DFT results

trigonal AsIn3P2 (P3m1), (11-20) slab, 8.4 Å film
functional: DFT-LDA
CBM depth below vacuum: 4.2 eV

cubic PtSiSr (P213), (001) slab, 6.5 Å film
functional: DFT (PBE)
density of states within about 0.2 eV of the Fermi energy: 0.449 states/eV per atom

Bi2Sb2Se3Te3 (Cm), sheet, 3 layers
functional: r2SCAN+D3(BJ)-ATM
remark: doubtful
ionization potential (IP): 5.7 eV

cubic ordered PbTe0.25S0.75 (Pm-3m)
functional: r2SCAN meta-GGA
volumetric mass density: 7.534 g/cm³
average distance from each atom to its closest neighbor: 3.072 Å
unit-cell parameter a: 6.145 Å
average bond length from Te to its 6 closest atoms: 3.072 Å
average bond length from S to its 6 closest atoms: 3.072 Å

tetragonal As2BaFe2
functional: SevenNet-l3i5 (machine-learned potential)
formation energy from the elements: -0.6 eV atom⁻¹

orthorhombic MnO4Ru (Cmmm)
functional: DFT-LDA
remark: doubtful: it includes the strain energy of another functional's geometry
formation energy from the elements: -1.7 eV atom⁻¹

monoclinic MoS5TeW2 (Cm), two-dimensional structure, 2 layers
functional: DFT (PBE)
remark: doubtful
ionization potential (IP): 5.5 eV

tetragonal Pb2Pd (I4/mcm), zinc atom occupying a palladium lattice site, 1 in 8
functional: DFT (PBE)
substitution energy: 0.5 eV

triclinic Ga2Si16W9 (P1), close pair
functional: PET-MAD-S 1.6 (machine-learned potential)
pair association energy (negative favors association): 0.013 eV

cubic S2Sn (Fd-3m)
functional: r2SCAN+D3(BJ)
calculated band gap: 1.5 eV
experiment: S2Sn (P-3m1): band gap = 2.28 eV (single crystal, XPS and inverse photoemission)

γ-O2Te, (001) slab, 17.6 Å film
functional: r2SCAN+D3(BJ)
ionization potential (IP): 7.2 eV

Na2IrO3 (C2/m), neutral O vacancy (site 2 of 2), 36-atom cell
functional: DFT (PBEsol)
average displacement of first-nearest-neighbor atoms away from the defect site: -0.006 Å
maximum displacement of a host atom from its unrelaxed position: 0.188 Å